Calculated properties

HSE06, corrected for spin-orbit coupling predicts that Pb3Zr5 in P63/mcm has an E_f of -0.41 eV per atom. Experiment gives it a formation enthalpy of -404 kJ/mol (give or take 0.032, by direct synthesis calorimetry).
B3LYP predicts that C15 LaRu2 in Fd-3m has an E_f of -0.23 eV per atom.
HSE predicts that β-Ti3Au in Pm-3n (remark: in a magnetic state that probably isn't this functional's lowest, since another run in it finds one of lower formation energy) has a unit cell dimension a of 5.077 Å. In experiments on Ti3Au (Pm-3n), a = 5.096 Å (A15, X-ray diffraction).
revPBE+D3 gives LiIn in Fd-3m a unit cell dimension a of 6.702 Å. In experiments on it, a = 6.8 Å (B32).
HSE06+D3 predicts that NaO10Te4Y in P42/nbc has an E_f of -1.60 eV per atom.
HSEsol predicts that As2Mn2Zn in P-3m1 has a site-resolved spin magnetic moment of Mn of 4.18 μ_B.
r2SCANh gives Cs3As in P63cm a theoretical minimum direct band gap of 0.72 eV.
PBE+U predicts that 1T-vanadium diselenide in P-3m1 has a cell volume per atom of 24.4 Å^3/atom.
r2SCANh gives C2CoLu in Amm2 a unit cell dimension a of 3.423 Å, a length of lattice vector b of 4.426 Å and a lattice parameter c of 5.929 Å. In experiments on it, a = 3.423, b = 4.489, c = 5.992 Å (orthorhombic CeNiC2-type, 298 K, Amm2 setting, single crystal XRD, on the paper's own axes).
r²SCAN predicts that EuCd2P2 in P-3m1 has a unit cell dimension a of 4.335 Å and a lattice parameter c of 7.112 Å. In the lab, it shows a = 4.325, c = 7.177 Å (trigonal CaAl2Si2-type, 298 K, XRD).
rVV10 predicts that Br6TeTl2 in P4/mnc has an E_f of -0.61 eV per atom.
r2SCAN+D4 predicts that orthorhombic potassium cyanide in Pmmn has a cell volume per atom of 22.5 Å^3/atom.
GGA-PBEsol gives witherite (BaCO3) in Pnma a cell volume per atom of 14.9 Å^3/atom. When BaCO3 (Pnma) is measured, the volume is 15.22 Å³/atom (diffraction).
PBE0 gives fergusonite samarium niobate (remark: 4f levels left out) a theoretical band gap of 6.07 eV. In the lab, SmNbO4 (C2/c) shows a band gap of 4.95 eV (monoclinic fergusonite, powder, UV-vis diffuse reflectance).
LAK predicts that AsK3S11Ta2 in Cc (using the r²SCAN-relaxed structure) has a theoretical minimum direct band gap of 2.40 eV. Measurements on it find an optical gap of 2.21 eV (powder, electronic absorption spectroscopy).
HSE06+D3 gives K4Nb2S11 in Pca21 an E_f of -1.04 eV per atom.
HSE06+D3 predicts that FeSi-type rhenium monosilicide has an E_f of -0.48 eV per atom. As measured, ReSi (P213) has a formation enthalpy of -10.2 kcal/mol (cubic).
vdW-DF2 predicts that xenotime holmium phosphate has a bulk modulus B of 137 GPa. Measurements on it find a bulk modulus of 152 GPa (zircon, single crystal, 300 K, high-pressure single-crystal XRD).
PBE+U predicts that BiMn2O5 in Pbam has a unit cell dimension a of 7.692 Å, a length of lattice vector b of 8.638 Å and a lattice parameter c of 5.868 Å. When BiMn2O5 (Pbam) is measured, a = 7.54, b = 8.534, c = 5.766 Å (diffraction, on the paper's own axes).
r2SCAN0 predicts that cubic lanthanum oxide has a theoretical minimum direct band gap of 6.04 eV. As measured, La2O3 (C-form, Ia-3) has an optical gap of 5.6 eV (film, onset of strong absorption, UV absorption edge).
RPA predicts that CsCl-type IrSc (using the r²SCAN-relaxed structure) has an energy of cohesion of 6.67 eV per atom.
revPBE+D3 predicts that 1T-chromium ditelluride (remark: D3 may have made this false) has an E_f of -0.34 eV per atom.
PBE+U predicts that monoclinic chromium(II) sulfide has an E_f of -0.80 eV per atom. In experiments on CrS (C2/c), the formation enthalpy is -155.65 kJ/mol (monoclinic, 298 K).
r2SCAN, harmonic gives AlB2-type magnesium diboride (remark: without LO-TO splitting) a highest-frequency Γ mode without LO–TO splitting of 709 1/cm.
GGA-PBE predicts that Ag11KO16V4 in Pbca has a unit cell dimension a of 10.414 Å, a length of lattice vector b of 17.375 Å and a lattice parameter c of 10.756 Å.
r2SCAN+rVV10 predicts that tetragonal dimanganese boride has a unit cell dimension a of 5.085 Å and a lattice parameter c of 4.215 Å. Measurements on Mn2B (I4/mcm) find a = 5.149, c = 4.209 Å (tetragonal).
PBE+D3 predicts that potassium hydroxide in P21/c has a cell volume per atom of 13.6 Å^3/atom. In experiments on it, the volume is 14.04 Å³/atom (diffraction).
vdW-DF2 gives filled skutterudite CeFe4P12 in Im-3 a bulk modulus B of 115 GPa. Experimentally, CeFe4P12 (Im-3) has a bulk modulus of 162 GPa (filled skutterudite, high-pressure X-ray diffraction).
AM05 gives fluorite-type strontium chloride a TO phonon frequency at Γ of 129 1/cm. Measurements on it find a zone-centre TO phonon of 148 cm⁻¹ (fluorite, 298 K).
rev-vdW-DF2 predicts that galenobismutite (Bi2PbS4) has a bulk modulus B of 52 GPa. When Bi2PbS4 (Pnma) is measured, the bulk modulus is 43.9 GPa (galenobismutite, single crystal, single-crystal X-ray diffraction).
vdW-DF-cx predicts that C15 Fe2Lu in Fd-3m has an E_f of -0.19 eV per atom.
GGA-PBE gives perovskite europium titanate in Pm-3m a site-resolved spin magnetic moment of Eu of 6.63 μ_B.